Computed values

## Hf5Ga3 (space group P63/mcm), -2.4% biaxial strain in the (0001) plane
PET-MAD-S 1.6 (machine-learned potential) results
energy relative to the unstrained cell: 20.73 meV/atom
mean in-plane stress, positive in tension: -7.332 GPa

## Hg₄Zn₂Se₃Te₃ (space group Pm)
PBEsol results
shortest distance from Zn to its first shell of neighbours: 2.459 Å
longest distance from Zn to its first shell of neighbours: 2.660 Å

## ordered PdGe₀.₅Si₀.₅ (space group Pmc2₁), -3% (001) biaxial strain
PET-OMAD-S (machine-learned potential) results
volume: 14.8 Å³ per atom

## Cs2PtI6 (space group Fm-3m), on the lattice of Rb2PtI6
HSE06@PBE results
calculated smallest direct gap: 1.163 eV
expt.: unstrained Cs2PtI6 (Fm-3m): optical gap = 1.3 eV (powder, UV-vis-NIR with integrating sphere)

## Sb2As2Se3Te3 (space group Pm), -2.4% uniaxial strain along [100]
PBE+D3(BJ) results
lattice constant a: 11.14 Å
lattice constant b: 4.006 Å
lattice constant c: 12.34 Å
density: 6.107 g/cm³
mean distance to the nearest neighbour: 2.682 Å
shortest distance from Te to its first shell of neighbours: 2.630 Å

## Mn₂CoNi (space group P2/m), -2.4% (001) biaxial strain
MEAM (force field) results
volume: 11.3 Å³ per atom

## ordered In₀.₅Ga₀.₅ (space group R-3m)
PBEsol results
remark: doubtful
density of states within about 0.2 eV of the Fermi level: 0.364 states/eV per atom
mean Fermi velocity: 13.98 10⁵ m/s

## InBiO₂ (space group P4mm)
PBE+D3(BJ) results
remark: doubtful
mean distance from the In site to its 4 nearest neighbours: 2.304 Å

## LiCaCrF₆ (space group P-31c), AFM stacking of FM (0001) layers
PBEsol results
largest spin moment on one atom: 2.796 μB
energy relative to the ferromagnetic start: 0.08 meV per Cr atom

## WTiS3Se (space group P3m1)
r2SCAN results
remark: doubtful: it includes the strain energy of another functional's geometry
formation energy: -0.97 eV per atom

## LiNbO3-type LiTaO₃, uniaxial strain ε = -1% along [11-20]
PBEsol results
volume: 10.5 Å³ per atom
expt.: unstrained LiTaO3 (R3c): volume = 10.57 Å³/atom (293 K, diffraction)

## ordered InSe₀.₇₅S₀.₂₅ (space group P-6m2)
PBE+D3(BJ) results
formation energy: -0.50 eV per atom

## TiO₂(B) (space group C2/m), uniaxial strain ε = -1% along [010]
GFN1-xTB (tight binding) results
remark: doubtful
electron effective mass: 2.41 electron masses
expt.: unstrained TiO2 (anatase, I41/amd): electron mass = 1 m_e (smallest effective mass, slightly oxygen-deficient)

## ordered NbAs₀.₅P₀.₅ (space group Cc), +0.8% (001) biaxial strain
MACE-MPA-0 (machine-learned potential) results
volume: 16.6 Å³ per atom

## Li₂MnNbO₄ (space group Imma)
PBE results
volume: 10.1 Å³ per atom

## MnFePt2 (space group Pmmm), -0.8% uniaxial strain along [010]
MACE-MPA-0 (machine-learned potential) results
volume: 14.4 Å³ per atom

## AlB3As4 (space group Imm2)
r2SCAN results
calculated smallest direct gap: 0.985 eV

## RuO2 (space group P42/mnm), +0.5% uniaxial strain along [001]
PBEsol results
lattice constant a: 4.458 Å
lattice constant c: 3.107 Å
density: 7.157 g/cm³
mean distance to the nearest neighbour: 1.932 Å
shortest distance from O to its first shell of neighbours: 1.932 Å
longest distance from O to its first shell of neighbours: 1.975 Å
expt.: unstrained RuO2 (P42/mnm): density = 7 g/cm³; unstrained RuO2 (tetragonal, P42/mnm): a = 4.51, c = 3.11 Å

## BiInBr6, sheet
PBEsol results
remark: without LO-TO splitting
highest zone-center phonon: 203 cm⁻¹

## Ti₄WC₅ (space group R-3m), uniaxial strain ε = +1% along [0001]
GFN1-xTB (tight binding) results
volume: 9.6 Å³ per atom

## MgScGe₂ (space group Amm2), -0.8% (001) biaxial strain
PBEsol results
density of states within about 0.2 eV of the Fermi level: 0.446 states/eV per atom
mean Fermi velocity: 4.474 10⁵ m/s
energy relative to the unstrained cell: 1.509 meV/atom
mean in-plane stress, positive in tension: -1.527 GPa

## spinel CoCr₂O₄
LDA results
remark: doubtful: it includes the strain energy of another functional's geometry
formation energy: -1.91 eV per atom
expt.: formation enthalpy = -1438 kJ/mol (298 K)

## Th₂BiN₂ (space group I4/mmm)
PBEsol results
bulk modulus: 75 GPa

## Pb₂ZrSnO₆ (space group P4mm)
PBEsol results
calculated smallest direct gap: 2.594 eV

## MoSTe (space group R3m)
HSE06@PBE results
calculated band gap: 0.75 eV

## ordered MoS₀.₂₅SeTe₀.₇₅ (space group P3m1), ε_biax = +3% in the (0001) plane, all other strains zero
PET-OMat-S+D3(BJ) (machine-learned potential) results
remark: without LO-TO splitting
highest zone-center phonon: 394 cm⁻¹

## GeSi₂ (space group Imma)
PET-MAD-S 1.6 (machine-learned potential) results
bulk modulus: 81 GPa

## FeRu (space group P4/mmm), uniaxial strain ε = -1% along [100]
r2SCAN+rVV10 results
remark: doubtful
calculated band gap: 0.00 eV

## ordered NaCl₀.₈Br₀.₂ (space group R-3m), +1.2% (0001) biaxial strain
PBEsol results
lattice constant a: 4.050 Å
lattice constant c: 48.50 Å
density: 2.435 g/cm³
mean distance to the nearest neighbour: 2.833 Å
shortest distance from Na to its first shell of neighbours: 2.822 Å
longest distance from Na to its first shell of neighbours: 2.924 Å

## ScB4As5 (space group R3m)
PET-OMat-S (machine-learned potential) results
formation energy: -0.03 eV per atom

## Ir₁₁Ni (space group P-6m2), at 2 GPa
PBE results
lattice constant a: 2.731 Å
lattice constant c: 26.42 Å
density: 21.15 g/cm³
mean distance to the nearest neighbour: 2.693 Å
shortest distance from Ir to its first shell of neighbours: 2.589 Å
longest distance from Ir to its first shell of neighbours: 2.739 Å

## VPtS₂Se₂, atomically thin sheet, same cell size and shape as SnPtS₂Se₂
PBEsol results
magnetic moment: 0.17 μB per atom